First-principles data

HSE06 gives the (11-20) surface plane of Mg$_2$YPd$_4$Al [R-3m, #166] (d$_{slab}$ = 4.5 Å) a calculated band gap of 0.0 eV.
r2SCAN+SOC gives MgPtIn [F-43m, #216] a calculated band gap of 0.0 eV.
HSE06 gives Ca$_2$LaYGa$_4$SiGe$_3$ [Cm, #8] a calculated band gap of 0.0 eV.
BEEF-vdW predicts that the (0001) surface plane of Cu$_2$Sn$_3$ [R-3c, #167] (d$_{slab}$ = 7.9 Å) has a calculated band gap of 0.0 eV.
HSE06 predicts that the (001) surface plane of Y$_2$OS$_2$ [P2$_1$/c, #14] (d$_{slab}$ = 6.7 Å) has a calculated band gap of 3.5 eV.
optB88-vdW gives the (001) surface of SrHN [Cmcm] (13.6 Å film) a calculated band gap of 1.2 eV.
LDA gives wurtzite indium arsenide [P6$_3$mc, #186] a calculated band gap of 0.0 eV. Experimentally, InAs (wurtzite, P63mc) has a band gap of 0.48 eV (nanostructure, 10 K, polarized photocurrent spectroscopy).
HSE06 gives the (100) surface plane of KGdPdO$_3$ [C2/m, #12] (d$_{slab}$ = 12.5 Å) a calculated band gap of 2.5 eV.
HSE12s gives the (001) surface plane of Ti$_2$TaW$_2$Mo$_4$ [C2/m, #12] (d$_{slab}$ = 13.4 Å) a calculated band gap of 0.0 eV.
HSE06 gives CaSc$_2$Pd$_2$ [P4/mbm, #127] a calculated band gap of 0.0 eV.
MGGAC gives the (11-20) surface plane of rubidium oxide (Rb$_2$O) [R-3m, #166] (d$_{slab}$ = 4.2 Å) (remark: doubtful: the cells may differ in a second way, such as a distortion that only some of them made, so their differences needn't come from the stated change) a calculated band gap of 0.6 eV.
HSE06 predicts that the (001) surface plane of α-magnesium sesquicarbide (d$_{slab}$ = 9.3 Å) has a calculated band gap of 1.7 eV.
HSE06 predicts that the (010) surface plane of ScNb$_2$O$_6$ [P2$_1$/c, #14] (d$_{slab}$ = 9.5 Å) has a calculated band gap of 1.2 eV.
HSE06 gives the (101) surface plane of ThAsS [P4/nmm, #129] (d$_{slab}$ = 14.3 Å) a calculated band gap of 0.0 eV.
HSE06 predicts that the (101) surface plane of tricalcium aluminate (Ca$_3$Al$_2$O$_6$) [I4/mmm, #139] (d$_{slab}$ = 10.8 Å) has a calculated band gap of 4.1 eV.
HSE06 predicts that LiRhSe$_2$ [P-3m1, #164] has a calculated band gap of 1.3 eV.
HSE12 gives the (110) surface plane of AuZn$_2$Ga [P4/mmm, #123] (d$_{slab}$ = 4.9 Å) a calculated band gap of 0.0 eV.
HSE06 gives the (100) surface plane of silver nickelate (AgNiO$_2$) [C2/m, #12] (d$_{slab}$ = 10.4 Å) a calculated band gap of 1.1 eV.
PBEsol+D3 predicts that ordered In$_{0.5}$Ga$_{0.5}$S$_{0.5}$Se$_{0.5}$ [Pmn2$_1$, #31] has a calculated band gap of 1.1 eV.
PBEsol gives Zn2InAsN4 [Pmn21] a calculated band gap of 0.9 eV.
HSE06 predicts that the (100) surface plane of RuCo$_2$Ni$_2$ [C2/m, #12] (d$_{slab}$ = 10.8 Å) has a calculated band gap of 0.0 eV.
LDA predicts that the (010) surface plane of ordered In$_{0.6}$Ga$_{0.4}$P$_{0.2}$Sb$_{0.8}$ [Imm2, #44] (d$_{slab}$ = 8.8 Å) (remark: doubtful: the gap is so narrow that the bands may be crossed or inverted) has a calculated band gap of 0.1 eV.
HISS predicts that the (10-10) surface plane of AuBi$_2$Sb [R-3m, #166] (d$_{slab}$ = 6.2 Å) has a calculated band gap of 0.0 eV.
HSE06 gives the (11-20) surface plane of CaAlSiH [P3m1, #156] (d$_{slab}$ = 4.1 Å) a calculated band gap of 0.8 eV.
BEEF-vdW predicts that MgCe [Pm-3m, #221] has a calculated band gap of 0.0 eV. Measurements on it find a band gap of 0 eV (CsCl type, a metal, no gap).
vdW-DF-cx predicts that the (101) surface plane of CuGa$_2$Te$_4$ [I-42m, #121] (d$_{slab}$ = 15.5 Å) has a calculated band gap of 0.0 eV.
r2SCAN gives a slab model of the (10-10) surface of Ti$_6$SnSb$_2$ (thickness: approx. 12 Å, indexing: ordered cell, substitution: Ta for outermost Ti) a calculated band gap of 0.0 eV.
PBE0@PBE predicts that a free-standing 2D crystal of BiSb$_3$Te$_6$ [Pm, #6] (1 ML) has a calculated band gap of 1.8 eV. In the lab, bulk BiSb3Te6 (alloy, R-3m) shows a band gap of 0.17 eV (FTIR absorption edge).
r2SCAN-L predicts that In$_5$N$_2$As$_2$Sb [R3m, #160] has a calculated band gap of 0.0 eV.
LDA predicts that YScIr [P-62m] has a calculated band gap of 0.0 eV.
r2SCAN+SOC predicts that the (010) surface plane of PtSn$_2$ [P2$_1$/c, #14] (d$_{slab}$ = 9.9 Å) has a calculated band gap of 0.0 eV.
r2SCAN predicts that Nb$_2$CrW$_2$ [C2/m, #12] has a calculated band gap of 0.0 eV.